Simulation summary

GaVCSi (space group P3m1)
functional: PET-OMat-S (machine-learned potential)
K_0: 105 GPa

LaMg₄NaAs₄ (space group P2/m)
functional: PET-OMat-S+D3(BJ) (machine-learned potential)
K_0: 52 GPa

RuTaN (space group P4/nmm)
functional: GGA-PBEsol
K_0: 321 GPa

FeNi2B3 (space group C2/m)
functional: MACE-MPA-0 (machine-learned potential)
K_0: 232 GPa

Cr₃TiN₄ (space group Pm3̄m)
functional: PET-OMat-S (machine-learned potential)
K_0: 253 GPa

NiPdPtCo (space group Pmmm)
functional: PET-OMat-S (machine-learned potential)
K_0: 176 GPa

CuPtCo₂ (space group Cm)
functional: MACE-MPA-0 (machine-learned potential)
K_0: 192 GPa

cubic SrZrO3 (space group Pm-3m)
functional: RPBE
K_0: 140 GPa
observed: SrZrO3 (Pnma): bulk modulus = 157 GPa (powder, quoted from McKnight et al. and Knight and Bull)

CuAu-type PtNi
functional: r²SCAN
K_0: 234 GPa

Zn₃HgSeSTe₂ (space group Cm)
functional: GGA-PBE
K_0: 47 GPa

AlInRb₂Se₄ (space group I4̄2m)
functional: PET-OMat-S (machine-learned potential)
K_0: 20 GPa

GaIn₂NSb₂ (space group P3m1)
functional: PET-MAD-S 1.6 (machine-learned potential)
K_0: 57 GPa

Co₃Ir₃MoTa (space group Pm)
functional: MACE-MPA-0 (machine-learned potential)
K_0: 285 GPa

In₃Li (space group Pm3̄m)
functional: MACE-MPA-0 (machine-learned potential)
K_0: 36 GPa

ilmenite-type magnesium metasilicate
functional: LDA
K_0: 215 GPa
observed: bulk modulus = 212 GPa (ilmenite, 300 K)

rock-salt zinc telluride (space group Fm3̄m)
functional: GGA-PBEsol
K_0: 65 GPa
observed: ZnTe (zincblende, F-43m): bulk modulus = 51 GPa

LaLuO₃ (lanthanum lutetium oxide) (space group P3̄m1)
functional: GGA-PBEsol
K_0: 139 GPa

SnSi₉ (space group I4̄m2)
functional: GFN1-xTB (tight binding)
K_0: 82 GPa

1T-SnSSe
functional: LDA
K_0: 42 GPa

fcc copper
functional: PET-OMAD-S (machine-learned potential)
K_0: 152 GPa
observed: bulk modulus = 140 GPa (fcc)

CdHfBr6 (space group R3)
functional: PET-OMAD-S+D3(BJ) (machine-learned potential)
K_0: 16 GPa

ZrSSe (space group P3m1)
functional: MACE-MPA-0+D3(BJ) (machine-learned potential)
K_0: 35 GPa

beta′-ZnAg
functional: GGA-PBE
K_0: 96 GPa

InYP₂ (space group P4/mmm)
functional: rVV10
K_0: 74 GPa